Computed values

Formula, Space group, Case, Theory, Remark, Result, measured
B2 FeCo, Pm-3m, -3% uniaxial strain along [110], r2SCAN, -, electronic density of states near the Fermi level (within about 0.2 eV) 0.379 states/eV per atom; mean magnitude of the group velocity on the Fermi surface 5.658 10⁵ m/s; degree of spin polarisation around EF -27.12 %; highest spin magnetic moment among all atomic sites 3.021 μB; energy difference ΔE with respect to the unstrained lattice 10.08 meV per atom; tension-positive uniaxial stress -9.351 GPa, "unstrained FeCo (CuZn type, Pm-3m): ordered moment = 3 μB (for Fe, ordered state)"
TiLaO2Te, P4/mmm, -, PBE, -, theoretical density 6.075 g cm⁻³; mean nearest-neighbour (NN) spacing 2.389 Å; lattice parameter a 4.192 Å; lattice parameter c 5.388 Å; ⟨d⟩ from the Te site to its 2 NNs 2.694 Å, -
Fe2AsCl, -, "freestanding sheet, +1.6% uniaxial strain along a shortest lattice vector, other dimensions held", PBEsol, -, mean nearest-neighbour (NN) spacing 2.406 Å; z_max − z_min of the atomic positions 3.390 Å; shortest Fe nearest-neighbour distance 2.404 Å; maximum distance from Fe to its first-shell neighbors 2.419 Å, -
platinum sulfide (Pt5S4), P2_1/c, -, PET-OMAD-S (machine-learned potential), -, Voigt–Reuss–Hill shear modulus 59.05 GPa; Young's modulus (Voigt–Reuss–Hill average) 158.2 GPa; νH 0.340; longitudinal wave speed cL in a polycrystal 4.431 km/s; transverse acoustic velocity vT in polycrystalline form 2.183 km/s; elastic Debye temperature θD 287.0 K, -
4H-carborundum, -, -0.5% uniaxial strain along [0001], PBEsol, -, lowest optical phonon frequency at Γ (imaginary shown as negative) 188.6 1/cm; ⟨ε∞⟩ 7.168, "unstrained SiC (4-layer polytype, P63mc): electronic permittivity = 6.56 (in the basal plane, long-wavelength limit of Cauchy fit to measured indices)"
scandium indium gallium oxide (ScIn2GaO6), R3, -, MACE-MPA-0 (machine-learned potential), -, lowest optical phonon frequency at Γ (imaginary shown as negative) 127.4 1/cm, -
Ga-Al-Bi compound Ga5AlBi6, P3m1, -, PBEsol, -, ΔHf 0.08 eV per atom, -
barium zirconium titanium oxide (Ba3ZrTi2O9), Cmmm, -, PBE, -, computed electronic band gap 1.98 eV, -
hafnium vanadium nitride (Hf2VN3), I4/mmm, -, PBE, -, theoretical density 11.32 g cm⁻³; mean nearest-neighbour (NN) spacing 2.164 Å; lattice parameter a 3.139 Å; lattice parameter c 13.40 Å; ⟨d⟩ from the V site to its 6 NNs 2.226 Å, -
hafnium tin selenide (HfSnSe4), P-3m1, -, HSEsol, -, computed electronic band gap 0.86 eV, -
CdO, P63mc, -, r2SCAN, -, Voigt–Reuss–Hill shear modulus 15.89 GPa; Young's modulus (Voigt–Reuss–Hill average) 45.44 GPa; single-crystal elastic constant C11 132.8 GPa; single-crystal elastic constant C12 105.7 GPa; single-crystal elastic constant C13 89.98 GPa; single-crystal elastic constant C33 135.3 GPa, -
Zr3HfC2N2, Cm, -, rSCAN, -, electronic density of states near the Fermi level (within about 0.2 eV) 0.230 states/eV per atom, -
Cd4SSeTe2, Pm, at 1 GPa, Stillinger-Weber (force field), -, lowest optical phonon frequency at Γ (imaginary shown as negative) 56.46 1/cm, -
LuGaO3, P63/mmc, -0.5% biaxial strain in the (0001) plane, TPSS, doubtful, volume per atom 11.9 Å3/atom, -
NbMo2Si6, C222, -, MACE-MPA-0 (machine-learned potential), -, Voigt–Reuss–Hill shear modulus 161.9 GPa; Young's modulus (Voigt–Reuss–Hill average) 398.9 GPa; νH 0.232; longitudinal wave speed cL in a polycrystal 8.764 km/s; transverse acoustic velocity vT in polycrystalline form 5.177 km/s; elastic Debye temperature θD 711.1 K, -
NaHgNiF6, P-31c, -, PBE+U, -, net magnetic moment μ 0.00 μ_B/atom, -
Pt-Ni compound Pt7Ni, P2/m, +2% biaxial strain in the (001) plane, PBEsol, -, "electronic density of states near the Fermi level (within about 0.2 eV) 1.724 states/eV per atom; degree of spin polarisation around EF -18.28 %; highest spin magnetic moment among all atomic sites 0.755 μB; energy difference ΔE with respect to the unstrained lattice 13.48 meV per atom; average in-plane normal stress (+ tensile, − compressive) 7.105 GPa", -
zinc tin nitride, P-6m2, -, optB88-vdW, -, electronic density of states near the Fermi level (within about 0.2 eV) 0.300 states/eV per atom, -
mercury zinc sulfide (HgZn3S4), P-4m2, +2.4% biaxial strain in the (001) plane, r2SCAN, -, volume per atom 21.4 Å3/atom, -
PtCoNi2Si4, Pm, -, SevenNet-0 (machine-learned potential), doubtful: it relaxed to a cell whose proportions differ from the given one's by over 8%, volume per atom 12.9 Å3/atom, -
Al2B3N3P2, Cm, at 15 GPa, r2SCAN, -, maximum distance from Al to its first-shell neighbors 1.861 Å; volumetric strain -6.591 %, -
scandium indium aluminum nitride (ScInAlN3), Cm, -, PBE, -, electron effective mass 0.48 m0, -
HgPbSeTe, P3m1, -, PET-OMAD-S (machine-learned potential), -, ΔHf -0.15 eV per atom, -
As4S4TeSe, Imm2, -3% uniaxial strain along [100], PET-MAD-S 1.6+D3(BJ) (machine-learned potential), -, volume per atom 27.2 Å3/atom, -
zirconium titanium nitride (ZrTi7N8), C2/m, "+1% biaxial strain in the (001) plane, other dimensions held", vdW-DF-C09, -, electronic density of states near the Fermi level (within about 0.4 eV) 0.403 states/eV per atom, -
titanium osmium phosphide (TiOsP), P-62m, -2% biaxial strain in the (10-10) plane, PBE, "doubtful: the average over energy may be far from the value at the Fermi level itself, and can even change the other way", electronic density of states near the Fermi level (within about 0.2 eV) 0.710 states/eV per atom, -
HfGeSi2O8, Pmmm, -, SCAN, -, directional harmonic mean hole mass ⟨1/mh*⟩⁻¹ 1.696 m0, -
GeHf5N8, I-4, -, r2SCAN, -, lowest optical phonon frequency at Γ (imaginary shown as negative) -46.99 1/cm, -
La2C3, I-43d, -, PBE, -, electronic density of states near the Fermi level (within about 0.4 eV) 0.642 states/eV per atom, -
elpasolite Cs2LiYCl6, Fm-3m, -, PET-OMAD-S+D3(BJ) (machine-learned potential), -, volume per atom 26.3 Å3/atom, volume = 28.82 Å³/atom (diffraction)
tungsten vanadium oxide (W3VO8), C2/m, -, LDA, doubtful: it includes the strain energy of another functional's geometry, ΔHf -2.38 eV per atom, -
ZnCd3S3Se, Pm, -, LDA, -, directional harmonic mean hole mass ⟨1/mh*⟩⁻¹ 0.331 m0, -